{"formula": "kotulskite (PdTe)", "sg": "P6_3/mmc", "xc": "DFT-LDA", "lowest optical phonon at the zone centre (negative if imaginary) [cm⁻¹]": 79.43}
{"formula": "Nb", "sg": "Im-3m", "case": "at 1.5 GPa", "xc": "DFT (PBEsol)", "bulk modulus [GPa]": 186, "measured": "Nb (Im-3m) at ambient pressure: bulk modulus 169 GPa (298 K, isothermal, ultrasonic)"}
{"formula": "zinc-blende ZnS", "sg": "F-43m", "case": "pressure: 2.5 GPa", "xc": "PET-OMAD-S (machine-learned potential)", "shear modulus (Hill average) [GPa]": 32.90, "Young's modulus (Hill average) [GPa]": 87.65, "elastic constant C11 [GPa]": 112.5, "elastic constant C12 [GPa]": 74.04, "elastic constant C44 [GPa]": 47.14, "Poisson's ratio (Hill average)": 0.332, "measured": "ZnS (F-43m): Young's modulus 74 GPa (polycrystal, CVD, treated at high temperature and pressure); ZnS (F-43m) at ambient pressure: C12 65.3 GPa (single crystal, 300 K); ZnS (cubic, F-43m) at ambient pressure: shear modulus 33 GPa (polycrystal, 293 K, isotropic average from single-crystal data), C11 102 GPa, C44 43.6 GPa (single crystal), Poisson's ratio 0.31 (polycrystal, 293 K)"}
{"formula": "TiSiN", "sg": "I4_1md", "xc": "optB88-vdW", "density of states within about 0.2 eV of the Fermi level [states/eV per atom]": 0.773}
{"formula": "half-Heusler LiZnN", "case": "under biaxial strain of -1.5% in the (111) plane", "xc": "PET-OMAD-S+D3(BJ) (machine-learned potential)", "volume [Å³ per atom]": 9.0, "measured": "unstrained LiZnN (F-43m): volume 9.67 Å³/atom (diffraction)"}
{"formula": "HfSiC2", "sg": "P3m1", "xc": "DFT (PBE)", "mean electron effective mass [electron masses]": 0.37}
{"formula": "LiGaSb", "sg": "P6_3/mmc", "xc": "DFT (PBEsol)", "lowest optical phonon at the zone centre (negative if imaginary) [cm⁻¹]": 42.61}
{"formula": "B1 TiC", "case": "pressure: 6 GPa", "xc": "DFT-LDA", "density of states within about 0.2 eV of the Fermi level [states/eV per atom]": 0.149}
{"formula": "Si3GeO8", "sg": "Immm", "xc": "DFT (PBEsol)", "bulk modulus [GPa]": 275}
{"formula": "InAl2As3", "sg": "P3m1", "xc": "DFT-LDA", "calculated smallest direct gap [eV]": 0.655}
{"formula": "SrAlGeH", "sg": "P3m1", "case": "under biaxial strain of -1% in the (0001) plane", "xc": "GLLB-SC", "hole mass (harmonic mean over directions) [m_e]": 0.263}
{"formula": "KNa2Sb", "sg": "Fm-3m", "case": "pressure: 3 GPa", "xc": "DFT-LDA", "calculated smallest direct gap [eV]": 1.404, "measured": "KNa2Sb (Fm-3m) at ambient pressure: band gap 1.0 eV"}
{"formula": "rock-salt ScS", "sg": "Fm-3m", "xc": "r2SCAN meta-GGA", "electron-phonon coupling constant λ": 0.912, "electrons' mean free path at 300 K [nm]": 2.614, "measured": "electron–phonon coupling constant 0.61 (rocksalt, ceramic, by McMillan's formula, specific heat with McMillan formula)"}
{"formula": "ω-Ti", "case": "pressure: 6 GPa", "xc": "DFT (PBEsol)", "volume [Å³ per atom]": 15.6, "measured": "Ti (P63/mmc) at ambient pressure: volume 17.66 Å³/atom (diffraction)"}
{"formula": "Mo3Ni", "sg": "Pm-3m", "xc": "PET-OMat-S (machine-learned potential)", "volume [Å³ per atom]": 14.5}
{"formula": "B1 HfC", "case": "+3% axial strain in the [001] direction", "xc": "PET-OMAD-S (machine-learned potential)", "remark": "without LO-TO splitting", "highest zone-center phonon frequency [cm⁻¹]": 413}
{"formula": "GeSnSSe", "sg": "R3m", "xc": "DFT (PBEsol)", "volume [Å³ per atom]": 22.8}
{"formula": "ScInN2", "sg": "P4/mmm", "xc": "GW (G₀W₀@PBE)", "calculated band gap [eV]": 1.18}
{"formula": "1T-SnS2", "case": "under biaxial strain of -0.5% in the (0001) plane", "xc": "PET-OMat-S+D3(BJ) (machine-learned potential)", "remark": "without LO-TO splitting", "highest zone-center phonon frequency [cm⁻¹]": 340, "measured": "unstrained SnS2 (P-3m1): highest zone-centre phonon 339 cm⁻¹ (single crystal, room-temperature far-infrared reflectivity)"}
{"formula": "AgCuSn2", "sg": "P-3m1", "xc": "revPBE", "volume [Å³ per atom]": 22.5}
{"formula": "LiZnP", "sg": "F-43m", "case": "pressure: 3 GPa", "xc": "HSE06 hybrid DFT", "calculated smallest direct gap [eV]": 2.850}
{"formula": "Al2AsP", "sg": "P3m1", "xc": "DFT (PBEsol)", "elastic Debye temperature [K]": 434.7}
{"formula": "LaPS4", "sg": "I-4", "xc": "DFT (PBEsol)", "lowest optical phonon at the zone centre (negative if imaginary) [cm⁻¹]": 50.20}
{"formula": "rock-salt NaH", "xc": "WC", "mean electron effective mass [electron masses]": 0.47}
{"formula": "L12 Ag3Au", "sg": "Pm-3m", "case": "fixed Ag3In cell", "xc": "DFT (PBEsol)", "remark": "doubtful", "density of states within about 0.2 eV of the Fermi level [states/eV per atom]": 0.321}
{"formula": "Al2PSb", "sg": "P-4m2", "case": "pressure: 1 GPa", "xc": "GW (G₀W₀@LDA)", "calculated smallest direct gap [eV]": 1.027}
{"formula": "Rh2AlZn", "sg": "P4/mmm", "xc": "DFT-LDA", "volume [Å³ per atom]": 12.8}
{"formula": "hcp Mg", "case": "under biaxial strain of +1.5% in the (0001) plane", "xc": "r2SCAN meta-GGA", "lowest optical phonon at the zone centre (negative if imaginary) [cm⁻¹]": 136.3, "resistivity from phonons at 300 K (in the basal plane) [μΩ cm]": 4.519, "resistivity from phonons at 300 K (along c) [μΩ cm]": 4.168, "electron-phonon coupling constant λ": 0.243, "electrons' mean free path at 300 K [nm]": 25.62, "measured": "unstrained Mg (P63/mmc): resistivity 3.85 μΩ cm (single crystal, along c, 298 K), electron–phonon coupling constant 0.35 (recommended thermodynamic lambda); unstrained Mg (hexagonal, P63/mmc): resistivity 4.5 μΩ cm (single crystal, in the basal plane, 298 K)"}
{"formula": "PbSiGe2", "sg": "P-4m2", "xc": "PET-OMAD-S (machine-learned potential)", "bulk modulus [GPa]": 54}
{"formula": "gamma-TiAl", "sg": "P4/mmm", "case": "at 8 GPa", "xc": "DFT (PBEsol)", "change in volume [%]": -5.757}
{"formula": "fcc Al", "case": "pressure: 10 GPa", "xc": "DFT (PBEsol)", "density of states within about 0.2 eV of the Fermi level [states/eV per atom]": 0.351, "mean Fermi velocity [10⁵ m/s]": 14.78, "shear modulus (Hill average) [GPa]": 54.66, "Young's modulus (Hill average) [GPa]": 143.1, "elastic constant C11 [GPa]": 184.4, "elastic constant C12 [GPa]": 94.96, "measured": "Al (Fm-3m) at ambient pressure: Young's modulus 69 GPa (wire), C12 62.2 GPa (single crystal, 293 K, isothermal); Al (fcc, Fm-3m) at ambient pressure: shear modulus 26 GPa, C11 108 GPa"}
{"formula": "HfTi2N3", "sg": "I4/mmm", "xc": "optB88-vdW", "formation energy [eV per atom]": -1.95}